Calculated properties

r²SCAN+rVV10 gives YC3N5 (space group P21/m) a net magnetic moment μ of 0.0 μB per atom. r²SCAN+U+rVV10 gives MnFe6In4AlO18 (space group Pnnm) a density of 5.75 g/cm^3 and a ΔE vs. competing phases of 61 meV atom⁻¹. DFT (r2SCAN) gives Ca3YFe4Sn12 (space group Pm-3n) a net magnetic moment μ of 0.0 μB per atom. HSE06+D3 gives CoSnF7 (space group P21/c) a volume of 14 A^3/atom. DFT (r2SCAN) predicts that AlRuO4 (space group I41md) has a volume of 10 A^3/atom. r²SCAN+U predicts that FeO (space group P42/mmc) has a maximum magnetic moment on an individual atom of 3.40 μ_B, a net magnetization of 0.00 T and a ferromagnetic stabilization energy relative to the lowest competing magnetic order of -75 meV per magnetic atom. In the lab, FeO (Fm-3m) shows an ordered moment of 4.03 μB (for Fe, for the composition Fe₀.₉₉O, at 8 K, by neutron diffraction, on a powder). DFT (r2SCAN) gives the (001) facet of Ag2Cd5SnO8 (space group I4/mmm) an E_surf of 0.3 J/m2. DFT (r2SCAN) gives cementite-type Fe3B a heat of formation of -0.2 eV per atom. DFT (r2SCAN) gives ScAlO3 (space group R3c) a net magnetic moment μ of 0.0 μB per atom. DFT (r2SCAN) predicts that MgPtMoO6 (space group I41/amd) has a density of 6.34 g/cm^3, a ΔE vs. competing phases of 174 meV atom⁻¹ and an atomisation energy per atom of 5.04 eV per atom. DFT (r2SCAN) predicts that FePdPtCr2Te4 (space group P3m1) (remark: the magnetic order is undecided) has a net magnetic moment μ of 0.3 μB per atom. DFT (r2SCAN) gives the (100) facet of Rh2O3(II)-type Fe2O3 an E_surf of 1.1 J/m2. In experiments on Fe2O3 (haematite, R-3c), the mean surface energy is 1.357 J/m² (surface free energy in vacuo).